{"compound": "hexagonal CdGa₂SnO₆", "space_group": "P-6m2, hexagonal", "method": "LDA", "volume [Å³ per atom]": 12.3}
{"compound": "Mg3HgF8", "space_group": "Pmmm", "method": "LDA", "volume [Å³ per atom]": 12.3}
{"compound": "HfS2", "space_group": "Pca21", "method": "PET-OMat-S (machine-learned potential)", "volume [Å³ per atom]": 19.9}
{"compound": "tetragonal HfPdSiP", "space_group": "P4/nmm, tetragonal", "method": "PET-OMAD-S (machine-learned potential)", "volume [Å³ per atom]": 15.5}
{"compound": "monoclinic TiGeSi", "space_group": "P2, monoclinic", "system": "at 8 GPa", "method": "PET-OMat-S (machine-learned potential)", "volume [Å³ per atom]": 14.3}
{"compound": "hexagonal Ti₄CdSnC₂", "space_group": "P-6m2, hexagonal", "method": "LDA", "volume [Å³ per atom]": 14.2}
{"compound": "metallic silver", "method": "optB88-vdW", "volume [Å³ per atom]": 18.3, "observed": "volume 17.06 Å³/atom (diffraction)"}
{"compound": "rock-salt NaF", "space_group": "Fm-3m", "system": "+0.75% biaxial strain in the (111) plane", "method": "LDA", "volume [Å³ per atom]": 11.3, "observed": "unstrained NaF (Fm-3m): volume 12.44 Å³/atom (303 K, diffraction)"}